DFT results

SnO (Fm-3m)
functional: r2SCAN+rVV10
energy of formation: -0.86 eV/atom
measured: SnO (P4/nmm): formation enthalpy = -68.4 kcal/mol, or -1.48 eV/atom (single crystal, 298 K)

CuBa2Se3 (P-6)
functional: SevenNet-0 (machine-learned potential)
elastic constant C11: 31.13 GPa
elastic constant C12: 39.33 GPa
elastic constant C13: 15.81 GPa
elastic constant C33: 54.04 GPa
elastic constant C44: 6.92 GPa

GeSi3 (R3m), +4.5% biaxial strain in the (0001) plane
functional: r²SCAN
theoretical smallest direct gap: 0.348 eV

Ca2Ta2O7 (Fd-3m)
functional: GGA-PBE
mean electron mass: 0.72 m_e

Ag4Rh2HgSi (R3m)
functional: LDA
density of states within about 0.2 eV of the Fermi level: 0.507 states/eV per atom

Al3NPSb (Cm)
functional: r²SCAN
volume: 18.6 Å³/atom

SnGeSi (P-3m1), -2.25% uniaxial strain along [11-20]
functional: GFN1-xTB (tight binding)
volume: 25.7 Å³/atom

TiHfSi2 (Cmmm)
functional: MACE-MPA-0 (machine-learned potential)
volume: 16.2 Å³/atom

α-Si3N4, -0.5% biaxial strain in the (0001) plane
functional: PET-OMat-S (machine-learned potential)
energy relative to the unstrained cell: 0.820 meV/atom
mean in-plane stress, positive in tension: -2.403 GPa

Janus SnSSe
functional: optB88-vdW
energy of formation: -0.38 eV/atom

MgNa2F4 (I4/mmm)
functional: PET-MAD-S 1.6 (machine-learned potential)
remark: without LO-TO splitting
top optical phonon: 598 cm-1

HgCdSTe (P3m1), -1.2% uniaxial strain along [0001]
functional: GGA-PBEsol
volume: 29.3 Å³/atom

Ba2AlTaO6 (Fm-3m)
functional: GGA-PBE
remark: without LO-TO splitting
top optical phonon: 751 cm-1

In3Al2As5 (Cm), +1.5% biaxial strain in the (001) plane
functional: GGA-PBEsol
energy relative to the unstrained cell: 3.634 meV/atom
mean in-plane stress, positive in tension: 1.485 GPa

SrCeO3 (P3m1), -3% biaxial strain in the (0001) plane
functional: GGA-PBE
volume: 15.2 Å³/atom

Na2H2SbCl (Pm)
functional: GGA-PBE
lattice constant a: 4.336 Å
lattice constant b: 4.031 Å
lattice constant c: 8.022 Å
density: 2.435 g/cm³
mean distance to the nearest neighbour: 2.249 Å
β of the conventional cell: 93.81 °

B2NP (R3m), +0.8% uniaxial strain along [0001]
functional: PET-MAD-S 1.6 (machine-learned potential)
remark: without LO-TO splitting
top optical phonon: 994 cm-1

SnGe (P3m1), -1.2% uniaxial strain along [0001]
functional: GGA-PBEsol
lattice constant a: 4.321 Å
lattice constant c: 14.05 Å
density: 5.595 g/cm³
mean distance to the nearest neighbour: 2.600 Å
shortest distance from Ge to its first shell of neighbours: 2.484 Å
longest distance from Ge to its first shell of neighbours: 2.641 Å

VTiO4 (I-4m2)
functional: revTPSS
net moment: 0.17 μB/atom

2H-WSSe (P63mc), -2% biaxial strain in the (0001) plane
functional: HSE06@PBE
theoretical smallest direct gap: 2.524 eV
measured: WSSe (alloy, P63/mmc): optical gap = 1.77 eV (1 layer, micro-photoluminescence peak)

alpha-cristobalite SiO2
functional: GGA-PBE
remark: without LO-TO splitting
top optical phonon: 1173 cm-1
measured: highest zone-centre phonon = 1196 cm⁻¹ (powder, infrared spectroscopy)

SiSeBr2 (C2/m)
functional: LDA
remark: doubtful: it includes the strain energy of another functional's geometry
energy of formation: -0.28 eV/atom

Mn2RuPtAs2 (Pmn21)
functional: MACE-MPA-0 (machine-learned potential)
shear modulus (Hill average): 33.35 GPa
Young's modulus (Hill average): 92.11 GPa

NbIr2VO8 (Imm2)
functional: GGA-PBEsol
theoretical band gap: 0.17 eV

Mo3Cu (R-3m)
functional: SevenNet-0 (machine-learned potential)
remark: without LO-TO splitting
top optical phonon: 258 cm-1

TiTa5C3Si3 (Cm), -2.25% biaxial strain in the (001) plane, other dimensions held
functional: PET-OMAD-S (machine-learned potential)
energy relative to the unstrained cell: 22.04 meV/atom
mean in-plane stress, positive in tension: -12.03 GPa

laurionite (HPbOCl)
functional: rev-vdW-DF2
theoretical band gap: 3.30 eV

Co2ZnSn (P4/mmm), spins alternating (110) planes
functional: GGA-PBEsol
density: 9.672 g/cm³
mean distance to the nearest neighbour: 2.549 Å

PbFCl-type SrFCl, -1.5% uniaxial strain along [100]
functional: PET-MAD-S 1.6 (machine-learned potential)
volume: 19.8 Å³/atom
measured: unstrained SrFCl (P4/nmm): volume = 19.74 Å³/atom (diffraction)

AlN, +2% uniaxial strain along [0001]
functional: GGA-PBE
theoretical smallest direct gap: 4.046 eV
measured: unstrained AlN (hexagonal, P63mc): band gap = 6.0 eV

FeBaSTe (Pmm2)
functional: PET-OMat-S (machine-learned potential)
remark: doubtful: it relaxed to a cell whose proportions differ from the given one's by over 8%
lowest optical phonon at the zone centre (negative if imaginary): -104.8 cm⁻¹

ScPb2SbO6 (P4/mmm), +3.6% biaxial strain in the (100) plane, other dimensions held
functional: MACE-MPA-0 (machine-learned potential)
energy relative to the unstrained cell: 33.73 meV/atom
mean in-plane stress, positive in tension: 9.901 GPa